First-principles data

* tetragonal BiAl3Pd12 (space group P4/mmm): r²SCAN absorptive part of the interband relative permittivity at 0.5 eV 52, absorptive part of the interband relative permittivity at 0.75 eV 37, absorptive part of the interband relative permittivity at 1 eV 31, absorptive part of the interband relative permittivity at 1.25 eV 39, absorptive part of the interband relative permittivity at 1.5 eV 42, absorptive part of the interband relative permittivity at 2 eV 29
* Cs2FeO4 (space group Pnma): r2SCAN+U conduction-band effective mass along b 3.3 m0, m_e*[100] 11 m0, c-axis electron effective mass 14 m0
* SrZrP2 (space group R3m): r²SCAN formation energy from the elements -1.35 eV atom⁻¹
* tetragonal Ti8PdSi2Bi4 (space group I-42m): r²SCAN avg. Bader charge (Ti) 1.06 e, avg. Bader charge (Pd) -0.56 e, avg. Bader charge (Si) -1.76 e, avg. Bader charge (Bi) -1.11 e
* rhombohedral TiP2S6 (space group R3): r2SCAN+rVV10 cell volume per atom 22.1 Å^3/atom [measured: TiP2S6 (Fdd2): volume = 24.13 Å³/atom (diffraction)]
* monoclinic MgNaCsO2 (space group C2/c): r²SCAN VB1–VB2 splitting 0.00 eV
* monoclinic Ba7B4S13 (space group C2/c): r2SCAN+rVV10 K_0 38 GPa
* monoclinic ordered CeBr2.5Cl0.5 (space group Pm): HSE largest sphere-integrated Ce moment magnitude 0.99 μ_B
* monoclinic SnZnAsP (space group Cc): r2SCAN shifted to the HSE06 gap n(0) 3.32, high-frequency dielectric constant ε_∞ 11.0, RI at 589 nm 3.98, long-wavelength birefringence 0.063, 589 nm birefringence 0.143, direct absorption edge (α = 1 μm⁻¹) 1.24 eV
* tetragonal Ga4Au3NiY2 (space group P-4m2): r²SCAN product of resistivity and electron mean free path along the least favourable axis 15.7 ×10⁻¹⁶ Ω m²
* monoclinic KHPO3F (space group P2_1): r²SCAN O 2p electron count per atom (filled states) 5.0, DOS-weighted average of E − E_VBM over occupied O 2p states -2.33 eV, F 2p electron count per atom (filled states) 5.6, DOS-weighted average of E − E_VBM over occupied F 2p states -4.98 eV
* rhombohedral ZnIr3Y2 (space group R-3m): r²SCAN λ_dip (reflectance) 570 nm, reflectance at the local minimum of the reflection spectrum 51 %